SevenNet-l3i5 (machine-learned potential) predicts that Cs4AlNbBr12 [R-3m] has a volume of 40.2 Å³/atom. HSE06@PBE predicts that a nanosheet of Sn3ZrS8 has an ionization energy of 7.24 eV. MACE-MPA-0 (machine-learned potential) gives Al2SnO5 [Cmcm] (remark: without LO-TO splitting) a top optical phonon of 819 cm-1. DFT-PBE gives zincblende ZnTe (under biaxial strain of +1% in the (001) plane) (remark: without LO-TO splitting) a top optical phonon of 165 cm-1. As measured, unstrained ZnTe (F-43m) has a highest zone-centre phonon of 176.8 cm⁻¹ (inelastic neutron scattering at room temperature). DFT-PBE predicts that LaCu2InO4 [C2/m] (-2% biaxial strain in the (001) plane) has a calculated band gap of 1.18 eV. WC predicts that PbSiS3 [R3c, rhombohedral] (-1% uniaxial strain parallel to [0001]) has an energy relative to the unstrained cell of 0.130 meV/atom and a uniaxial stress, positive in tension of -0.109 GPa. DFT-PBE predicts that a nanosheet of Sb2SeTe2 (both in-plane lattice constants changed by +1%) (remark: doubtful) has an ionization energy of 5.06 eV. DFT-PBEsol gives ZrTaN2 [P-6, hexagonal] a density of 10.28 g/cm³, a mean distance to the nearest neighbour of 2.098 Å, a lattice constant a of 5.306 Å, a lattice constant c of 5.964 Å and a mean distance from the Zr site to its 6 nearest neighbours of 2.242 Å.